Within PBE+D3(BJ), an atomically thin sheet of MoSTe (space group P3m1, No. 156) (layer count 1) (remark: doubtful) is found to have a valence band maximum below the vacuum level of 5.94 eV. Within DFT (r2SCAN), a sheet of BiScSe2Te (space group R3m) (1 layer) (remark: doubtful) is found to have a valence band maximum below the vacuum level of 6.01 eV. a (010)-oriented GeSc₂SeTe₃ surface (space group Imm2, No. 44) (8.8-Å-thick slab) was studied in DFT-PBE, where its valence band maximum below the vacuum level equals 4.63 eV. Within DFT (LDA), an atomically thin sheet of 1T-stannic selenide (4-layer) is found to have a valence band maximum below the vacuum level of 5.93 eV. Within WC, a sheet of HfZrP2I2 is found to have a valence band maximum below the vacuum level of 5.49 eV. In experiments on TiO2 (anatase, I41/amd), the ionisation energy is 7.3 eV (valence band maximum relative to vacuum). Within DFT-PBEsol, a (100)-oriented anatase titanium(IV) oxide surface (space group I4₁/amd, No. 141) (7.5-Å-thick slab) is found to have a valence band maximum below the vacuum level of 7.21 eV. A sheet of Mg4I3Br5 was studied in TPSS, where its valence band maximum below the vacuum level equals 6.58 eV. a (11-20)-oriented SrCdF₄ surface (space group R-3m, No. 166) (4.0-Å-thick slab) was studied in DFT (LDA), where its valence band maximum below the vacuum level equals 7.45 eV. When InP (F-43m) is measured, the ionisation energy is 5.7 eV (photoemission threshold). Within HSE06@PBE, a (10-10)-oriented wurtzite indium monophosphide surface (space group P6₃mc, No. 186) (10.9-Å-thick slab) is found to have a valence band maximum below the vacuum level of 5.55 eV. a (11-20)-oriented Al₄P₂AsSb surface (space group R3m, No. 160) (4.1-Å-thick slab) was studied in revPBE, where its valence band maximum below the vacuum level equals 5.38 eV. a (11-20)-oriented PbSi₂ surface (space group P3m1, No. 156) (4.2-Å-thick slab) was studied in rev-vdW-DF2, where its valence band maximum below the vacuum level equals 5.02 eV. Measurements on SnO2 (rutile, P42/mnm) find an ionisation energy of 8.5 eV. Within PBE+D3(BJ), an atomically thin sheet of SnO₂ (tin(IV) oxide) (space group P-3m1, No. 164) (3-layer) is found to have a valence band maximum below the vacuum level of 8.23 eV. a (010)-oriented CdZnF₄ surface (space group Cmmm, No. 65) (14.0-Å-thick slab) was studied in DFT-PBEsol, where its valence band maximum below the vacuum level equals 8.14 eV. Within DFT-PBEsol, Al substituting for Pb in a sheet of PbO (25% Al) (remark: doubtful) is found to have a valence band maximum below the vacuum level of 2.69 eV. The (11-20) surface of Zn2AsI (space group P3m1) (8.3 Å film) was studied in DFT-PBEsol, where its valence band maximum below the vacuum level equals 5.20 eV. A sheet of CdMgCl4 (space group C2/m) (3 layers) was studied in PBE0, where its valence band maximum below the vacuum level equals 9.23 eV. a (010)-oriented beta-NbNO surface (5.0-Å-thick slab) was studied in HSE06@PBE, where its valence band maximum below the vacuum level equals 3.95 eV. Within DFT (r2SCAN), the (001) surface of ZrTiO4 (space group P21) (5.1 Å film) is found to have a valence band maximum below the vacuum level of 4.58 eV. In the lab, the (110) surface of ZnTe (F-43m) shows an ionisation energy of 5.76 eV ((110) face). A (110) slab of ZnTe (zinc telluride) (space group F-43m, No. 216) (10.9-Å-thick slab) was studied in r2SCAN+D4, where its valence band maximum below the vacuum level equals 5.39 eV. Within DFT (LDA), a sheet of MgSn3O4 (space group Pmm2) (2 layers) (remark: doubtful) is found to have a valence band maximum below the vacuum level of 5.01 eV. a (001)-oriented GeSiO₄ surface (space group P2/c, No. 13) (4.7-Å-thick slab) was studied in DFT-PBE, where its valence band maximum below the vacuum level equals 7.83 eV. Within DFT-PBE, a sheet of Sc2Ge2S5 is found to have a valence band maximum below the vacuum level of 6.08 eV. A (100) slab of PdP₂ (palladium diphosphide) (space group C2/c, No. 15) (5.9-Å-thick slab) was studied in DFT-PBE, where its valence band maximum below the vacuum level equals 4.97 eV. a (11-20)-oriented α-calcium digermanide surface (8.0-Å-thick slab) was studied in DFT-PBEsol, where its valence band maximum below the vacuum level equals 4.20 eV. Within PBE+D4, a (11-20)-oriented Cd₂SSe surface (space group R-3m, No. 166) (7.9-Å-thick slab) is found to have a valence band maximum below the vacuum level of 5.17 eV. When SiO2 (amorphous) is measured, the ionisation energy is 9.4 eV. A (100) slab of SiO₂ (silicon(IV) oxide) (space group Pna2₁, No. 33) (10.2-Å-thick slab) was studied in revPBE, where its valence band maximum below the vacuum level equals 6.78 eV. Within DFT (r2SCAN), an atomically thin sheet of ZrSeS₂ (remark: doubtful) is found to have a valence band maximum below the vacuum level of 6.02 eV. Within DFT (LDA), an atomically thin sheet of H₂MnO₂ is found to have a valence band maximum below the vacuum level of 1.39 eV. An atomically thin sheet of Ge₂SSe was studied in HSEsol, where its valence band maximum below the vacuum level equals 4.58 eV. A sheet of Sn4S5Se3 (space group Cm) (1 layer) was studied in PBE+D3(BJ) (remark: doubtful), where its valence band maximum below the vacuum level equals 6.08 eV. A (100) slab of Ta₂O₅ (ditantalum pentoxide) (space group Cmmm, No. 65) (3.9-Å-thick slab) was studied in DFT-PBEsol, where its valence band maximum below the vacuum level equals 6.82 eV. Within DFT (LDA), a (001)-oriented Nb₃N₅ surface (space group Cmcm, No. 63) (5.2-Å-thick slab) is found to have a valence band maximum below the vacuum level of 5.54 eV.